## InGaAl5P7 (space group R3m), neutral P vacancy (site 5 of 7), 42-atom cell
EV93 results
net spin magnetic moment per cell: 1.002 μB
maximum site-projected spin moment: 0.059 μB

## TmAl3B4O12 (space group R32), N substituting for O (site 1 of 3), 1 in 24
DFT-PBEsol results
calculated largest spacing between adjacent energy levels near the Fermi level: 3.870 eV
calculated occupied-unoccupied gap: 0.085 eV

## TaRh2Zn (space group I4/mmm), (100) surface plane, 6.1 Å film
DFT (r2SCAN) results
mean nearest-neighbour distance: 2.629 Å
vertical distance between the film's topmost and bottommost nuclei: 4.381 Å
minimum distance between any two atoms: 2.586 Å

## zircon (ZrSiO4), Sb dopant on a Zr site (SbZr), 1 in 8
TM results
net spin magnetic moment per cell: 0.998 μB
maximum site-projected spin moment: 0.325 μB

## CaCl2 (space group P42/mnm), (101) surface plane, 6.9 Å film
mBEEF results
remark: doubtful: it includes the strain energy of another functional's geometry
surface formation energy: 0.3 J/m2

## Ru5Co7 (space group P3m1)
optB86b-vdW results
density of states within about 0.4 eV of the Fermi energy: 1.152 states/eV per atom
spin polarisation near the Fermi level: -15.37 %
maximum site-projected spin moment: 1.615 μB

## InAuCuBi (space group P3m1), (11-20) surface plane, 8.7 Å film
rev-vdW-DF2 results
remark: doubtful: it includes the strain energy of another functional's geometry
surface formation energy: 0.8 J/m2

## Hg2ZnSTe2 (space group P3m1), (11-20) surface plane, 6.5 Å film
hybrid DFT (HSE06) results
calculated smallest valence-to-conduction band gap at the same k-point: 1.758 eV

## MgSc5Pt4 (space group P4/mmm)
DFT (r2SCAN) results
E_form: -1.1 eV atom⁻¹

## tetragonal LaVO4 (space group I41/amd), Sr dopant on a La site (Sr_La), 1 in 6
r2SCAN+rVV10 results
substitution energy: 4.6 eV

## Ba2Sr2Pd (space group P4/mmm), neutral N interstitial (N_i), 30-atom cell
DFT (LDA) results
density of states within about 0.4 eV of the Fermi energy: 0.650 states/eV per atom

## LaScPt2Zn (space group I-4m2), (100) surface plane, 8.1 Å film
r2SCAN+rVV10 results
density of states within about 0.2 eV of the Fermi energy: 0.728 states/eV per atom

## MgZn2SSe2 (space group P3m1), (11-20) surface plane, 6.0 Å film
hybrid DFT (HSE06) results
conduction band minimum below the vacuum level: 3.2 eV

## MgCd3S4 (space group P3m1), In dopant on a Mg site (InMg), 1 in 4
hybrid DFT (HSE06) results
calculated largest spacing between adjacent energy levels near the Fermi level: 1.975 eV
calculated occupied-unoccupied gap: 0.000 eV

## In2O3 (space group R-3), (11-20) surface plane, 8.3 Å film
DFT-PBEsol results
surface formation energy: 1.2 J/m2

## Na3Ag2AuC6 (space group C2/m)
PET-OMat-S (machine-learned potential) results
volume: 19 Å³ per atom

## La2Pt3InGe4 (space group P-4m2), neutral Ge vacancy (site 3 of 3), 30-atom cell, from the pure elements
SG4 results
remark: doubtful: it includes the strain energy of another functional's geometry
formation energy: 1.6 eV

## PdTl2F6 (space group P-3m1), In dopant on a Tl site (InTl), 1 in 6
optB88-vdW results
remark: doubtful: the result may owe much to the strain of another method's geometry
calculated largest spacing between adjacent energy levels near the Fermi level: 1.781 eV
calculated occupied-unoccupied gap: 1.781 eV

## VNiSi (space group Pnma), (100) surface plane, 11.8 Å film
hybrid DFT (HSE06) results
work function φ: 4.8 eV

## Ca3Pt4Ga4 (space group I-42m), neutral missing Ca atom (VCa) (site 2 of 2), 33-atom cell, from the pure elements
hybrid DFT (HSE06) results
remark: doubtful: it includes the strain energy of another functional's geometry
formation energy: 2.5 eV

## MgZnGa6 (space group P4/mmm)
DFT-PBEsol results
density of states within about 0.4 eV of the Fermi energy: 0.370 states/eV per atom

## CoCrAs2 (space group Pmn21), (100) surface plane, 5.2 Å film
DFT (r2SCAN) results
mean nearest-neighbour distance: 2.380 Å
vertical distance between the film's topmost and bottommost nuclei: 3.794 Å
minimum distance between any two atoms: 2.325 Å

## BaSrTe2 (space group R3m), (11-20) surface plane, 9.4 Å film
DFT-PBEsol results
surface formation energy: 0.5 J/m2

## monoclinic Ga2S3 (space group Cc), C substituting for S (site 1 of 3), 1 in 24
DFT (r2SCAN) results
remark: doubtful: the moment doesn't fit the electron count, so bands are partly filled on this k-mesh
net spin magnetic moment per cell: 1.72 μB
maximum site-projected spin moment: 0.584 μB

## Cu7In6 (space group R-3m), (10-11) surface plane, 13.3 Å film
r2SCAN+D3(BJ)-ATM results
surface formation energy: 0.9 J/m2

## Pb4Sn3S4Se3 (space group Cm), neutral missing S atom (VS) (site 4 of 4), 42-atom cell
hybrid DFT (HSE06) results
remark: doubtful: the cells may differ in a second way, such as a distortion that only some of them made, so their differences needn't come from the stated change
calculated largest spacing between adjacent energy levels near the Fermi level: 0.234 eV
calculated occupied-unoccupied gap: 0.234 eV

## BaTiV2O8 (space group C2/m), P substituting for O (site 1 of 3), 1 in 32
HISS results
remark: doubtful
calculated largest spacing between adjacent energy levels near the Fermi level: 1.239 eV

## Zn2STe (space group Cm), neutral H interstitial (H_i), 36-atom cell, from the pure elements
DFT-PBEsol results
formation energy: 1.5 eV

## MgMo4Ir5 (space group P4/mmm), (110) surface, 3.9 Å film
hybrid DFT (HSE06) results
remark: doubtful: it includes the strain energy of another functional's geometry
surface formation energy: 3.1 J/m2

## LaSc2Ni (space group P4/mmm)
hybrid DFT (HSE06) results
density of states within about 0.4 eV of the Fermi energy: 0.864 states/eV per atom

## Mg2Si (space group P4/nmm)
r2SCAN+rVV10 results
remark: doubtful: it includes the strain energy of another functional's geometry
E_form: -0.1 eV atom⁻¹
expt.: Mg2Si (Fm-3m): formation enthalpy = -67 kJ/mol

## KAlS2 (space group C2), neutral missing S atom (VS) (4-fold site), 32-atom cell
DFT (r2SCAN) results
average outward breathing displacement of the defect's nearest neighbours: -0.196 Å
max. displacement of host atoms: 0.622 Å